{"compound": "InBSb2", "space_group": "No. 115", "method": "PET-OMat-S (machine-learned potential)", "B0 [GPa]": 55}
{"compound": "CsAu", "space_group": "Pm-3m", "system": "on the lattice of RbAu", "method": "GGA-PBE", "calculated minimum vertical band gap [eV]": 1.417}
{"compound": "CdZnGeSiO6", "space_group": "No. 146", "system": "+1% uniaxial strain along [0001]", "method": "r²SCAN", "electron effective mass m* [mₑ]": 0.28}
{"compound": "MoW2S6", "system": "2D form, +1.2% uniaxial strain along a shortest lattice vector", "method": "GFN1-xTB (tight binding)", "orientationally averaged effective hole mass (harmonic average) [mₑ]": 1.097, "elastic strain energy [meV per atom]": 1.335, "in-plane uniaxial stress (+ tensile, − compressive) [N/m]": 1.157}
{"compound": "hexagonal close-packed Y", "method": "BLYP", "volume per atom [Å³ per atom]": 33.7, "lab value": "volume 33.18 Å³/atom (diffraction)"}
{"compound": "In3TiO6", "space_group": "No. 146", "system": "+3.6% uniaxial strain along [11-20]", "method": "GGA-PBEsol", "lattice parameter c [Å]": 14.11, "crystallographic density Dx [g/cc]": 6.549, "⟨dNN⟩ [Å]": 2.052, "shortest In–neighbor distance in the first coordination shell [Å]": 2.124, "maximum distance from In to its first-shell neighbors [Å]": 2.404, "mean ε_trans [%]": -1.314}
{"compound": "AlInYN3", "space_group": "No. 156", "method": "optB88-vdW", "Hill shear modulus [GPa]": 71.87, "Hill Young's modulus EH [GPa]": 189.6, "elastic modulus C11 [GPa]": 287.7, "elastic modulus C12 [GPa]": 147.6, "elastic modulus C13 [GPa]": 84.64}
{"compound": "NiTiZr2Si4", "space_group": "No. 6", "system": "-3% biaxial strain in the (010) plane", "method": "GGA-PBEsol", "density of states within about 0.2 eV of the Fermi energy [states/eV per atom]": 0.527, "elastic strain energy [meV per atom]": 20.03, "direction-averaged in-plane stress σip (positive for tension) [GPa]": -6.621}